Calculated properties

Compound	Space group	Case	Method	Remark	Result	observed
hexagonal Rb$_{3}$Sb	-	Sn at the Sb position ($\mathrm{Sn_{Sb}}$), 1/6 substitution	GGA-PBEsol	-	cell parameter a 6.308 Å; cell length c 11.27 Å; average distance from the impurity site to the 11 nearest atoms 3.964 Å; ΔV/V (per-atom volumes) 1.907 %	-
argutite (GeO$_{2}$)	-	-	HSE06@PBE	-	computed widest gap in the density of states around E$_{F}$ 3.427 eV; computed HOMO-LUMO energy gap ΔE$_{HL}$ 3.427 eV	band gap 4.68 eV (rutile, 10 K, optical absorption)
Li$_{3}$Al$_{2}$	R$\bar{3}$m, No. 166	Zn at the Al position ($\mathrm{Zn_{Al}}$), 7.14% Zn-doped	DFT-LDA	-	density of states within about 0.4 eV of the Fermi energy 0.204 states/eV per atom	-
PtPd$_{2}$	I4/mmm, No. 139	neutral Pt vacancy defect ($\mathrm{Vac_{Pt}}$), supercell of 27 atoms	DFT-LDA	doubtful	density of states within about 0.4 eV of the Fermi energy 1.587 states/eV per atom	-
CuS2	Pa-3	Mn substituting for Cu, 1 in 8	DFT-LDA	-	density of states within about 0.4 eV of the Fermi energy 0.537 states/eV per atom; degree of spin polarisation around E$_{F}$ -10.52 %; M$_{tot}$ per cell 1.938 Bohr magnetons; maximum spin magnetic moment on a single atom 1.799 Bohr magnetons	-
HfTe$_{2}$	-	sheet	GGA-PBEsol	-	work function 4.77 eV	-
Cd$_{2}$MgZnTe$_{4}$	I$\bar{4}$, No. 82	-	GGA-PBE	-	electron effective mass 0.09 m0	-
antifluorite K$_{2}$S	-	-	r2SCAN meta-GGA	-	cell parameter a 7.409 Å; mass density 1.801 g/cc; mean nearest-neighbour distance 3.208 Å; shortest interatomic distance 3.208 Å	a = 7.39 Å (fluorite, X-ray diffraction), density 1805 kg/m³ (287 K)
Sn$_{2}$PbSi$_{5}$	Cm, No. 8	-	r2SCAN meta-GGA	-	density of states within about 0.4 eV of the Fermi energy 0.073 states/eV per atom	-
SrZrPd$_{2}$Sb$_{2}$	R3m, No. 160	neutral antisite Zr on the Sb sublattice ($\mathrm{Zr_{Sb}}$) (3-fold site), 24-atom host supercell, chemical potentials taken from the elemental phases	r2SCAN meta-GGA	doubtful: it includes the strain energy of another functional's geometry	energy of formation 4.08 eV	-
ordered Cd$_{0.5}$Zn$_{0.5}$Se	R3m, No. 160	(11$\bar{2}$0) facet, film thickness 4.2 Å	DFT-LDA	doubtful: it includes the strain energy of another functional's geometry	surface energy 0.36 J m⁻²	-
Pd$_{4}$S	P$\bar{4}$2$_{1}$c, No. 114	-	SevenNet-l3i5 (machine-learned potential)	-	heat of formation -0.18 eV per atom	formation enthalpy -68 kJ/mol (298 K, thermochemical tables)